## β-NaFeO2-type MgN₂Sn
AFQMC on the volume (with the RPA's size correction) results
bulk modulus from auxiliary-field quantum Monte Carlo: 131.2 GPa
volume from auxiliary-field quantum Monte Carlo: 13.91 Å³ per atom
AFQMC volume correction: -0.1 %

## stannite Cu₂GeS₄Zn
AFQMC on the volume (with the RPA's size correction) results
bulk modulus from auxiliary-field quantum Monte Carlo: 84.1 GPa
volume from auxiliary-field quantum Monte Carlo: 18.59 Å³ per atom
AFQMC volume correction: 0.4 %

## Mg2SnSiN4 (I-42m)
AFQMC on the volume (with the RPA's size correction) results
bulk modulus from auxiliary-field quantum Monte Carlo: 163.3 GPa
volume from auxiliary-field quantum Monte Carlo: 12.07 Å³ per atom
AFQMC volume correction: 0.1 %

## CaN₂Zn₂ (P-3m1)
AFQMC on the volume (with the RPA's size correction) results
bulk modulus from auxiliary-field quantum Monte Carlo: 140 GPa
volume from auxiliary-field quantum Monte Carlo: 12.35 Å³ per atom
AFQMC volume correction: 1.8 %

## BCa₃N₃ (P4/mmm)
AFQMC on the volume (with the RPA's size correction) results
bulk modulus from auxiliary-field quantum Monte Carlo: 82.7 GPa
volume from auxiliary-field quantum Monte Carlo: 14.75 Å³ per atom
AFQMC volume correction: 2.2 %
measured: volume 14.78 Å³/atom (diffraction)

## As₂CaO₆ (P-31m)
AFQMC on the volume (with the RPA's size correction) results
bulk modulus from auxiliary-field quantum Monte Carlo: 124.4 GPa
volume from auxiliary-field quantum Monte Carlo: 11.40 Å³ per atom
AFQMC volume correction: -0.8 %

## Ag₂BInO₄ (I-4)
AFQMC on the volume (with the RPA's size correction and r2SCAN's curve) results
bulk modulus from auxiliary-field quantum Monte Carlo: 136.7 GPa
volume from auxiliary-field quantum Monte Carlo: 12.35 Å³ per atom

## Be₂CuGaSe₄ (I-42m)
AFQMC on the volume (with the RPA's size correction) results
bulk modulus from auxiliary-field quantum Monte Carlo: 80.2 GPa
volume from auxiliary-field quantum Monte Carlo: 19.19 Å³ per atom
AFQMC volume correction: -1.1 %